Computed values

La4YAu2Bi (space group I4/mcm) was studied in r2SCAN+rVV10, where its shear modulus of elasticity equals 25 GPa and its Young modulus equals 64 GPa.

Within DFT (r2SCAN), the (012) surface plane of monoclinic ordered YGe₀.₅Si₀.₅ (space group P2₁/m) is found to have a WF of 3.65 eV.

Within hybrid DFT (HSE06), monoclinic Sr₄GeSi₃O₈(OH)₈ (space group P2) (carriers: electrons) is found to have a smallest HSE06 direct gap between the first and second conduction bands near the band edge (up to 5 eV) of 1.87 eV.

Within G₀W₀@r2SCAN, hexagonal MgWN₂ (space group P-6m2) (start: r²SCAN) is found to have a minimum direct G0W0 band gap (r2SCAN starting point) of 2.15 eV and an E_g,dir − E_g (G0W0 on r2SCAN) of 0.83 eV.

rhombohedral Rb₂BaAu₄ (space group R-3m) was studied in DFT (r2SCAN), where its compression modulus equals 12 GPa.

Within DFT (r2SCAN), the (112) surface plane of orthorhombic TaWCoNiB₂ (space group Pmn2₁) (ISPIN = 1) is found to have a γ_surf of 3.36 J m⁻².

Within DFT (r2SCAN), cubic BaPdAl (space group P2₁3) is found to have a mean atomic volume of 27.8 Å³/atom.

monoclinic Li₄HfTiO₆ (space group C2) was studied in r2SCAN+U, where its heat of formation equals -2.96 eV atom⁻¹.

Within DFT (r2SCAN), the (2-1-16) surface plane of rhombohedral CaY₈PtTe₈ (space group R-3) (remark: on (2−1−16), next to Pt and Y) is found to have an E_a(H₂* dissociation, r2SCAN) of 0.22 eV, a r2SCAN TS energy for H₂ dissociation relative to the gas-phase molecule and clean surface of 0.00 eV and an E_ads(dissociated H₂, adjacent fragments, r2SCAN) of -0.63 eV.

Within DFT (r2SCAN), the (101) surface plane of monoclinic OsIrSiP₇ (space group Pc) (remark: may be polar) is found to have a γ_surf of 1.45 J m⁻².

Within r2SCAN+rVV10, orthorhombic CsNbWO₅F₂ (space group Pmn2₁) is found to have a net spin moment of 0.00 μ_B/atom.

The (3-1-21) surface plane of rhombohedral NaGaSiO₄ (space group R3) was studied in DFT (r2SCAN) (remark: perhaps lowered by a distortion), where its γ_surf equals 1.32 J m⁻².

Within r2SCAN+rVV10, triclinic Cd₂Zn₂PSe₂Br (space group P1) is found to have a compression modulus of 53 GPa.

Within vdW-DF-cx, Sr3Bi4O13 (space group R3m) (remark: the magnetic order is undecided) is found to have a net spin moment of 0.01 μ_B/atom.

tetragonal MgSnP₂ (space group I-42d) was studied in hybrid DFT (HSE06), where its heat of formation equals -0.39 eV atom⁻¹.

AgF (space group P63/mmc) was studied in DFT (r2SCAN), where its mean atomic volume equals 14.2 Å³/atom. In the lab, AgF (Fm-3m) shows a volume of 14.89 Å³/atom (diffraction).

rhombohedral BiAlO₃ was studied in DFT (r2SCAN), where its mean atomic volume equals 11.1 Å³/atom.

Within DFT (r2SCAN), the (100) surface plane of orthorhombic Ba₈SnO₆ (space group Amm2) (remark: on the Ba3SnO2 side of (100), C next to Ba, H to Ba and O) is found to have an E_a(CH₄* dissociation, r2SCAN) of 0.66 eV, a DFT-r2SCAN reaction barrier for CH₄ dissociation starting from the free molecule and clean surface of 0.52 eV and a r2SCAN TS energy for CH₄ dissociation relative to the gas-phase molecule and clean surface of 0.52 eV.

orthorhombic magnesium metastannate (MgSnO₃) (space group Ibca) was studied in hybrid DFT (HSE06) (remark: or more), where its HSE06 minimum direct CB1–CB2 splitting near the CBM equals 3 eV.

cubic SrHf₇N₈ (space group Fm-3m) was studied in DFT (r2SCAN), where its mean atomic volume equals 12.1 Å³/atom.

Within DFT (r2SCAN), tetragonal lanthanum niobate is found to have a crystal density of 5.78 g/cm3, a signed distance to the hull of all other phases (positive above) of -83 meV per atom and a cohesive energy per atom of 7.04 eV atom⁻¹. Experimentally, LaNbO4 (monoclinic, C2/c) has a density of 5.906 g/cm³ (powder, X-ray density, XRD unit cell).

Within DFT (r2SCAN), the (100) surface plane of monoclinic MoAlSi (space group C2) is found to have a WF of 4.45 eV.

Within DFT (r2SCAN), the (201) surface plane of orthorhombic LaIrO₃ (space group Pnma) is found to have a γ_surf of 1.40 J m⁻².

The (211) surface plane of orthorhombic MgAg₆Al₂ (space group Immm) was studied in DFT (r2SCAN), where its WF equals 4.30 eV.

Within DFT (r2SCAN), monoclinic Ca₂GdTaO₆ (space group P2₁/c) is found to have a crystal density of 6.43 g/cm3, a signed distance to the hull of all other phases (positive above) of 15 meV per atom and a cohesive energy per atom of 6.73 eV atom⁻¹.

Within DFT (r2SCAN), trigonal RhCu₉Al₈ (space group P-3m1) is found to have a shear modulus of elasticity of 51 GPa and a Young modulus of 137 GPa.

trigonal BeGa₂SbAsTe (space group P3m1) was studied in r2SCAN+rVV10, where its crystal density equals 5.34 g/cm3, its signed distance to the hull of all other phases (positive above) equals 59 meV per atom, its cohesive energy per atom equals 3.36 eV atom⁻¹ and its DOS at E_F equals 0.01 per eV per atom.

rhombohedral ordered BaSe₀.₅S₀.₅ (space group R-3m) was studied in hybrid DFT (HSE06), where its calculated smallest direct band-gap energy E_g,dir equals 3.13 eV, its calculated band gap with SOC equals 2.80 eV, its crystal density equals 4.61 g/cm3 and its signed distance to the hull of all other phases (positive above) equals 5 meV per atom.

tetragonal CsZr₈W₄₄Bi₈ (space group P4/mmm) was studied in DFT (PBEsol), where its net spin moment equals 0.00 μ_B/atom.

Within DFT (r2SCAN), the (001) surface of KIr2B2 (space group I4/mmm) is found to have a γ_surf of 0.45 J m⁻².

Within DFT (r2SCAN), hexagonal ordered PtIn₀.₅Ga₀.₅ (space group P-6m2) is found to have a crystal density of 12.79 g/cm3, a signed distance to the hull of all other phases (positive above) of 55 meV per atom, a cohesive energy per atom of 4.78 eV atom⁻¹ and a DOS at E_F of 0.26 per eV per atom.

The (10-14) surface of CaTiO3 (space group R3c) was studied in DFT (r2SCAN) (remark: may be polar), where its γ_surf equals 1.58 J m⁻².